Computed values

[r²SCAN] CdHgZnS3 (P21): hole mass (harmonic mean over directions) = 0.337 m_e
[HSE] SrZn2P2 (I4/mmm): theoretical widest gap near the Fermi level = 0.932 eV, theoretical gap between filled and empty levels = 0.932 eV; vs measured: SrZn2P2 (P-3m1): optical gap = 1.7 eV (an indirect gap, at an unstated temperature, from a diffuse-reflectance Tauc plot, on a powder)
[r²SCAN] Ir2B3 (P6_3/mmc): density of states within about 0.4 eV of the Fermi level = 0.227 states/eV per atom
[GGA-PBEsol] VZn2Ga (P4/mmm): elastic constant C33 = 235.4 GPa, elastic constant C44 = 94.15 GPa, Poisson's ratio (Hill average) = 0.241, longitudinal speed of sound in a polycrystal = 5.700 km/s, transverse speed of sound in a polycrystal = 3.328 km/s, elastic Debye temperature = 461.7 K